Calculations on AuNi₂W (#123) with DFT-PBEsol yield an elastic constant C13 of 187.8 GPa, an elastic constant C33 of 276.0 GPa, an elastic constant C44 of 107.0 GPa, a Drude plasma energy (mean over directions) of 5.852 eV, a Drude plasma energy (in the basal plane) of 6.112 eV and a Drude plasma energy (along c) of 5.296 eV. With DFT-HSE06, we obtain for SnSr₂ (#225) (under 8 GPa pressure) a calculated band gap of 0.61 eV. With DFT (LDA), we obtain for AlRu₄Ge₃ (#229) a formation energy of -0.40 eV/atom. With DFT (LDA), we obtain for SnCdPb₂Te₄ (#160) (+2% uniaxial strain parallel to [0001]) an energy relative to the unstrained cell of 1.677 meV/atom and a uniaxial stress, positive in tension of 0.897 GPa. Calculations on AuV (#129) (under 16 GPa pressure) with r²SCAN-L yield a volume of 14.6 Å³/atom. Calculations on TiS₂ (#186) (+2.4% (0001) biaxial strain) with r²SCAN+D3(BJ) (remark: without LO-TO splitting) yield a highest zone-center phonon of 379 cm-1. Calculations on CoFeTiSi (#216) with PBEsol+SOC yield a density of states within about 0.2 eV of the Fermi level of 0.502 states/eV per atom, a largest spin moment on one atom of 0.578 μB and a largest orbital moment on one atom, in size of 0.009 μB. With DFT-r2SCAN, we obtain for SnMgF₆ (#225) (remark: doubtful) a hole mass (harmonic mean over directions) of 2.801 m_e. With DFT (LDA), we obtain for Ta2Se (P4/nmm) (+1% biaxial strain in the (001) plane) a volume of 18.1 Å³/atom. In experiments on unstrained Ta2Se (P4/nmm), the volume is 18.67 Å³/atom (diffraction). With DFT-PBEsol, we obtain for Zr2Au2GaAl (P-6m2) an elastic constant C33 of 143.8 GPa, an elastic constant C44 of 55.29 GPa, a Drude plasma energy (mean over directions) of 4.293 eV, a Drude plasma energy (in the basal plane) of 3.043 eV, a Drude plasma energy (along c) of 6.064 eV and a resistivity times mean free path, ρλ (mean over directions) of 10.99 10⁻¹⁶ Ω m². Calculations on B₅Al₂P₄As₃ (#160) with DFT-PBEsol yield a formation energy of -0.12 eV/atom. Calculations on Na2CdF6 (Fm-3m) with DFT-PBEsol (remark: without LO-TO splitting) yield a highest zone-center phonon of 500 cm-1. With DFT-HSE06, we obtain for In₂Ir₂Sr (#139) (remark: without LO-TO splitting) a highest zone-center phonon of 210 cm-1. Calculations on AlAg (Pmmn) with BEEF-vdW yield a calculated band gap of 0.00 eV. With DFT-r2SCAN, we obtain for InAl4SbAs4 (Imm2) (at 6 GPa) a calculated band gap of 0.58 eV. With DFT-PBEsol, we obtain for SnGe₃S₈ (#81) an elastic Debye temperature of 214.8 K. Calculations on Al3NP2 (P63mc) (at 2.5 GPa) with DFT-HSE06 yield a volume of 16.4 Å³/atom. Calculations on Ga₃InTe₂Se₂ (#160) with HSE06+D3(BJ) yield a calculated band gap of 0.83 eV. With DFT-PBEsol, we obtain for Cu₂HfY (#123) a resistivity times mean free path, ρλ (mean over directions) of 10.61 10⁻¹⁶ Ω m², a resistivity times mean free path, ρλ (in the basal plane) of 9.793 10⁻¹⁶ Ω m², a resistivity times mean free path, ρλ (along c) of 12.74 10⁻¹⁶ Ω m², a Poisson's ratio (Hill average) of 0.329, a longitudinal speed of sound in a polycrystal of 4.112 km/s and a transverse speed of sound in a polycrystal of 2.077 km/s. With PET-MAD-S 1.6 (machine-learned potential), we obtain for Al₂Ag₂Mg (#12) (+3.6% (001) biaxial strain) a lowest optical phonon at the zone centre (negative if imaginary) of 66.63 cm⁻¹. Calculations on CrCu₂S₄ (#121) with DFT-r2SCAN yield a calculated band gap of 0.38 eV. Calculations on PbSrBr₂Cl₂ (#115) with AM05 (remark: doubtful: the cell and its end members may not have kept one structure) yield an energy of mixing from SrPbCl4 and SrPbBr4 in the P4/mmm structure of 8.946 meV/atom. With DFT-PBEsol, we obtain for LaLi₂AgP₂ (#164) an elastic constant C33 of 139.0 GPa, an elastic constant C44 of 30.32 GPa, a Poisson's ratio (Hill average) of 0.337, a longitudinal speed of sound in a polycrystal of 4.489 km/s, a transverse speed of sound in a polycrystal of 2.224 km/s and an elastic Debye temperature of 286.8 K. Calculations on RbTlIn2Cl4 (P2/m) (+2.4% biaxial strain in the (010) plane) with DFT-r2SCAN yield a lattice constant a of 8.093 Å, a lattice constant b of 4.450 Å, a lattice constant c of 8.098 Å, a density of 3.994 g/cm³, a mean distance to the nearest neighbour of 3.216 Å and a shortest distance from In to its first shell of neighbours of 3.196 Å.